Measurements on O2Zr (P21/c) find a volume of 11.73 Å³/atom (298 K, diffraction). We ran DFT (PBE) on O2Zr (space group #62) and found that its V/N is 14.8 Å³/atom.

We ran MACE-MPA-0+D3(BJ) (machine-learned potential) on K2SrH2Br2 (space group P4/mmm) and found that its V/N is 31.5 Å³/atom.

In the lab, HgTe (F-43m) shows a volume of 33.85 Å³/atom (diffraction). When HgTe (space group F-43m) is calculated with r2SCAN meta-GGA, the V/N is 35.6 Å³/atom.

As measured, ReSTe (F-43m) has a volume of 21.19 Å³/atom (diffraction). When ReSTe (space group #216) is calculated with PET-OMat-S (machine-learned potential), the V/N is 21.8 Å³/atom.

We ran DFT (PBE) on Pt4GeSi (space group C2/m) and found that its V/N is 16.5 Å³/atom.

We ran LAK on Al2LuO6Y (space group #123) (under 3 GPa) and found that its V/N is 9.9 Å³/atom.

When CuIn3Ni (space group #156) is calculated with DFT (PBE), the V/N is 19.0 Å³/atom.

We ran MACE-MPA-0 (machine-learned potential) on KEuHfWO6 (space group F-43m) (at 1.5 GPa) and found that its V/N is 13.6 Å³/atom.

We ran DFT (PBE) on BCo2Ni (space group #62) and found that its V/N is 9.4 Å³/atom.

When Cl3K2Na (space group #164) (-1.5% isotropic strain within the (0001) plane) is calculated with DFT (PBE), the V/N is 28.3 Å³/atom.

When PtS4Zr (space group #10) (-0.8% isotropic strain within the (100) plane) is calculated with r2SCAN+D3(BJ)-ATM, the V/N is 20.7 Å³/atom.

In experiments on unstrained PtSn4 (Ccce), the volume is 23.39 Å³/atom (diffraction). We ran PET-OMat-S (machine-learned potential) on PtSn4 (space group #68) (+1.5% isotropic strain within the (001) plane) and found that its V/N is 25.3 Å³/atom.

When GeHfO8Si2 (space group #47) (+1.2% [100] uniaxial strain) is calculated with DFT (PBE), the V/N is 9.8 Å³/atom.

We ran DFT (PBEsol) on Co4GeSn (space group #187) and found that its V/N is 12.3 Å³/atom.

We ran r2SCAN+D3(BJ) on B3N4Sc (space group #44) and found that its V/N is 10.5 Å³/atom.

When GaIn3N4 (space group #156) is calculated with GFN1-xTB (tight binding), the V/N is 16.1 Å³/atom.

When CNTiW (space group #156) (-2% [0001] uniaxial strain) is calculated with DFT-LDA, the V/N is 9.7 Å³/atom.

Experiment gives unstrained BN (F-43m) a volume of 5.91 Å³/atom (diffraction). We ran GFN1-xTB (tight binding) on wurtzite BN (+1% isotropic strain within the (10-10) plane) and found that its V/N is 6.0 Å³/atom.

In experiments on SiSe2 (Ibam), the volume is 28.28 Å³/atom (diffraction). When orthorhombic SiSe2 (space group Ibam) is calculated with optB88-vdW, the V/N is 28.6 Å³/atom.

We ran PET-OMat-S (machine-learned potential) on TiNbCrN3 (space group Imm2) and found that its V/N is 9.9 Å³/atom.

We ran MEAM (force field) on CoFe3Ni2 (space group #123) (+1% isotropic strain within the (001) plane) and found that its V/N is 11.6 Å³/atom.

Experiment gives unstrained Ir (Fm-3m) a volume of 14.15 Å³/atom (diffraction). We ran DFT (PBE) on hexagonal close-packed Ir (+1.5% isotropic strain within the (11-20) plane) and found that its V/N is 14.8 Å³/atom.

When SeZn (F-43m) is measured, the volume is 22.76 Å³/atom (diffraction). When zinc-blende SeZn is calculated with PW91, the V/N is 23.4 Å³/atom.

When NaO4PbV (space group #62) is calculated with PBE+U, the V/N is 16.1 Å³/atom.